Computed values

crystal	symmetry	experiment	theory	remark	result
MoPd	P4/nmm, tetragonal	-	PBEsol	-	bulk modulus 244 GPa
Al12K3N10O4	P-42m, tetragonal	-	r2SCAN+rVV10	-	bulk modulus 25 GPa
antiperovskite CInNi3	-	-	r2SCAN	-	shear modulus 74 GPa; Young's modulus 197 GPa
LiCuVO4	Imma	volume = 10.29 Å³/atom (diffraction)	r2SCAN+U	-	volume 10 Å³/atom
Ba2Sc6C3Te6	P-31m	-	r2SCAN	-	energy of formation -1.0 eV/atom
BaLa12Mn3Al4S28	P3	-	r2SCAN	-	volume 24 Å³/atom
AlLaS3	C2/c, monoclinic	-	r2SCAN+rVV10	-	bulk modulus 53 GPa
CuHgLi3S8SiSnZn (1-10)	P1, triclinic	-	r2SCAN	may be polar	surface energy 0.3 J/m2
CaSnTe2	P-3m1, trigonal	-	HSE06+D3	-	calculated band gap 1.4 eV
Ge2LaY	Pmn21, orthorhombic	-	PBEsol	-	volume 24 Å³/atom
GaMg2N4P	Pmn21, orthorhombic	-	r2SCAN	-	density 3.88 g/cm³; energy above competing phases 34 meV/atom; cohesive energy 4.57 eV/atom
Pt5SiSn	P4/mmm, tetragonal	-	r2SCAN with the RPA's correction	-	mean energy of a set of vacancies with the RPA's correction 1.08 eV
ZnBe3Te4	P3m1	-	HSE06	-	calculated band gap 2.6 eV
AuF7Zn (101)	Imma, orthorhombic	-	HSE06, as a correction to r2SCAN+rVV10	from the mean of two faces 0.5 eV apart; a learned potential puts a cut that couldn't be used 0.09 J/m² lower	ionisation energy by HSE06 11.24 eV; electron affinity by HSE06 at the most stable face 8.06 eV
CaNi2O4	Fddd	-	HSE06	the magnetic order is undecided	largest atomic moment 0.89 μB; magnetisation 0.31 T; lead of parallel spins over the best other order 0.0 meV per magnetic atom
BaIn2O4 (101)	P21/c, monoclinic	-	r2SCAN	-	surface energy 1.0 J/m2